Simulation summary

V5W4S (Cmcm, No. 63) by r2SCAN → shear modulus 103 GPa, modulus of elasticity 270 GPa
Cu5Te4 (R-3m, No. 166) by r2SCAN+rVV10 → net magnetization 0.00 μB/atom
LiFeCrO4 (Pnma, No. 62) by r2SCAN+U → volume 10.5 Å^3/atom
CaLuAlO4 (Pnma, No. 62) by HSE06 → theoretical band gap 5.63 eV
Sc2NbAlC2 (P63/mmc), interstitial He by revTPSS (remark: in a cell of 36 atoms) → He binding energy (one added atom) -1.03 eV, volume change on inserting one He atom 2.8 Å3
MoNiP (P-62m, No. 189) by r2SCAN → net magnetization 0.00 μB/atom
CuZn23O24 (C2/m, No. 12) by r2SCANh (remark: the magnetic order is undecided) → largest atom-resolved magnetic moment 0.72 μB, saturation magnetization 0.03 T
Nb3Au2 (112) surface (I4/mmm, No. 139) by r2SCAN+rVV10 → surface energy σ 2.26 J m-2
Ni16CoSi7O32 (Cm, No. 8) by r2SCAN+U → ρ_calc 4.97 g cm⁻³, energy relative to competing phases 18 meV atom⁻¹
LiCa2Si3 (10-11) surface (P6/mmm, No. 191) by r2SCAN (remark: on (10−11), N nearest to Ca, H to Si) → NH3 dissociation barrier relative to the adsorbed molecule at the r2SCAN level 0.64 eV, NH3 dissociation TS energy (r2SCAN) -0.38 eV
TlPbRu2O7 (Imma, No. 74) by r2SCAN → volume 12.4 Å^3/atom
RbSc(CO3)2 (R-3, No. 148) by HSE06 → theoretical Eg (direct) 5.44 eV, bandgap calculated with spin–orbit coupling (SOC) 5.44 eV
antimony telluride (P21/m, No. 11) by r2SCAN+D4 → shear modulus 16 GPa, modulus of elasticity 39 GPa [measured: Sb2Te3 (R-3m): shear modulus = 18 GPa (polycrystal, 300 K, resonant ultrasound), Young's modulus = 45 GPa (polycrystal, 300 K, resonant ultrasound)]
cation-ordered rock-salt lithium orthoniobate (100) surface by r2SCAN → ionization potential 6.17 eV
Ba16GdSc14AlO40 (Pm, No. 6) by r2SCAN → volume 15.7 Å^3/atom
Wadsley–Roth Nb9O21(PO4) (I-4, No. 82), (101) slab, another termination by r2SCAN (remark: may be polar) → surface energy σ 1.04 J m-2